Simulation summary

formula  symmetry  system  experiment  method  result
ZrSi2C3  Imm2  -3.6% biaxial strain in the (100) plane  -  HSE06  calculated smallest direct gap 0.844 eV; energy relative to the unstrained cell 49.19 meV/atom; mean in-plane stress, positive in tension -18.69 GPa
CdGa$_{2}$S$_{4}$  I$\bar{4}$, #82  on the lattice of CoGa2S4  unstrained CdGa2S4 (I-4): smallest direct gap 3.44 eV (optical absorption)  PBEsol  calculated smallest direct gap 2.177 eV
Bi2O2Se  I4/mmm  at 10 GPa  -  HSE06  calculated smallest direct gap 2.325 eV
2H-MoTe2  P63/mmc  -1.5% uniaxial strain along [1-100]  unstrained MoTe2 (P63/mmc): smallest direct gap 1.06 eV (spectroscopic ellipsometry)  LDA  calculated smallest direct gap 1.097 eV
CsCdBiCl6  P312  -  -  r2SCAN  calculated smallest direct gap 4.560 eV
MgMoN$_{2}$  P6$_{3}$/mmc, #194  +2% uniaxial strain along [0001]  -  vdW-DF-C09  calculated smallest direct gap 1.744 eV
zinc-blende CdO  -  -  CdO (Fm-3m): smallest direct gap 2.29 eV (polycrystal, optical, degenerate n-type, annealed at 1000 C, Burstein-shifted, photocurrent spectroscopy)  HLE16  calculated smallest direct gap 1.556 eV
In$_{3}$Al$_{2}$Sb$_{2}$As$_{3}$  R3m, #160  -  -  HSE06  calculated smallest direct gap 0.183 eV